DFT results

crystal, symmetry, case, method, remark, result, measured
In₃GaP₂As₂, #160, "Si_As (next to 3 Ga and 1 In), 1 out of 8", AM05, -, calculated energy gap between occupied and unoccupied states 0.000 eV, -
Nb2AsP, Pc, "(010) surface, 9.6 Å film", r²SCAN+D3(BJ)-ATM, -, ionization potential 4.02 eV, -
CrZn3As2Cl2, Cmm2, "neutral As vacancy, 32-atom cell", LDA, -, N(E) within ~0.4 eV of E_F 0.223 states/eV per atom; spin polarization ratio near the Fermi energy 80.86 %; cell spin magnetic moment 15 μ_B; maximum local spin moment 4.075 μ_B, -
SnSi₅C₆, #156, "B_C (site 1 of 6), 1 out of 18", PBE0, doubtful, cell spin magnetic moment 0.109 μ_B; maximum local spin moment 0.015 μ_B, -
Y₂STe₂, #38, -, r²SCAN, -, polycrystalline shear modulus in the Voigt-Reuss-Hill approximation 17.65 GPa; Young's modulus E in the Hill approximation 47.49 GPa; ν_VRH 0.345; polycrystalline P-wave velocity 4.055 km/s; polycrystalline shear wave velocity 1.972 km/s; θ_D from the mean sound velocity 203.6 K, -
Rb₂GeSe₃, #12, "I_Se (site 1 of 3), 16.7% I substitution", GGA-PBEsol, -, length of lattice vector a 14.58 Å; length of lattice vector b 7.090 Å; c lattice constant 10.20 Å; average distance from the impurity site to its closest neighbour 2.979 Å; change in cell volume per atom 7.239 %, -
Pt3Te5Se, R3, -, PBE+D3(BJ), doubtful, N(E) within ~0.4 eV of E_F 0.366 states/eV per atom, -
CsCl-type TiRu, -, -, GGA-PBE, -, enthalpy of formation -0.74 eV atom⁻¹, formation enthalpy = -154 kJ/mol (calorimetry)
LaMn₂Si₂, #139, -, GGA-PBEsol, -, N(E) within ~0.2 eV of E_F 0.594 states/eV per atom; spin polarization ratio near the Fermi energy -5.07 %; maximum local spin moment 1.756 μ_B, "ordered moment = 2.74 μB (for Mn, 4.2 K, neutron powder diffraction)"
In₂Ga₂PAs₂Sb, #25, -, GGA-PBEsol, -, bulk modulus B 59 GPa, -
AuCuSn₂(11-20) surface, #187, slab thickness = 10.6 Å, GGA-PBEsol, doubtful, N(E) within ~0.2 eV of E_F 0.399 states/eV per atom, -
CeZrO₂S₂, #160, -, LDA, -, enthalpy of formation -2.70 eV atom⁻¹, -
PtNiGeSi, #6, -, r²SCAN, -, N(E) within ~0.4 eV of E_F 0.278 states/eV per atom, -
orthorhombic perovskite barium titanate, -, "Hᵢ×, supercell size: 30 atoms", GGA-PBE, -, calculated largest energy gap near the Fermi level 1.965 eV; calculated energy gap between occupied and unoccupied states 0.000 eV, "undoped BaTiO3 (tetragonal, P4mm): band gap = 3.2 eV"
TaMoN₂(10-10) surface, #164, slab thickness = 5.0 Å, rev-vdW-DF2, -, WF 4.90 eV, -
Ni3Au2, R-3m, -, EAM (force field), without LO-TO splitting, highest-frequency Γ mode without LO–TO splitting 246 cm^-1, -
MgSn₅O₆, #6, -, HSE06@PBE, -, calculated smallest direct gap 2.491 eV, -
CdB₄Sn, #47, "Al_Cd, 1 out of 4", r²SCAN, -, N(E) within ~0.4 eV of E_F 0.253 states/eV per atom, -
HgZnSeTe, #160, -, HSE, -, calculated largest energy gap near the Fermi level 0.736 eV; calculated energy gap between occupied and unoccupied states 0.736 eV, -
Ni2GeSi, P21/m, "(010) surface, 6.9 Å film", PBE+rVV10L, -, WF 4.72 eV, -
CdBe₃SSe₃, #160, "V_Cd×, supercell size: 32 atoms", SCAN, -, maximum local spin moment 0.313 μ_B, -
HfSSe, -, "P substituting for S in a sheet, 8.33% P", GGA-PBEsol, -, distance between the outermost atomic planes 3.296 Å; average of the 3 shortest interatomic distances from the doping site 2.495 Å; change in the in-plane area per atom 1.558 %, -
InAlPAs, P3m1, -, r²SCAN+D3(BJ), -, C44 30.62 GPa; ν_VRH 0.282; polycrystalline P-wave velocity 5.361 km/s; polycrystalline shear wave velocity 2.955 km/s; θ_D from the mean sound velocity 340.3 K, -
TiVSi₄, #22, -, PET-MAD-S 1.6 (machine-learned potential), -, enthalpy of formation -0.48 eV atom⁻¹, -
Ge₃SnSi₂N₈, #6, -, GGA-PBEsol, -, bulk modulus B 183 GPa, -
AlIr, R-3m, "neutral Al-on-Ir antisite, 32-atom cell", LDA, -, N(E) within ~0.4 eV of E_F 0.528 states/eV per atom, -
KHg₂, -, "thin (110)-oriented layer, thickness ≈ 11 Å, Zn substituted for the outermost Hg", r²SCAN, -, WF 2.76 eV, -
Ti₃Nb₃Al₂C₄, #164, -, GGA-PBE, -, N(E) within ~0.4 eV of E_F 0.316 states/eV per atom, -
AuAl, P21/m, "(010) surface, 5.2 Å film", PET-OMAD-S (machine-learned potential), -, specific surface energy 1.21 J/m2, -
TaNbC, #156, -, GGA-PBEsol, -, atomic volume 13.7 Å³/atom, -
TiMo(010) surface, #65, slab thickness = 4.6 Å, r²SCAN, -, WF 4.72 eV, -
Ca2HfZrTe6, P21/c, -, GGA-PBEsol, -, alloy formation enthalpy from the Pnma parent compounds CaHfTe₃ and CaZrTe₃ -0.232 meV per atom, -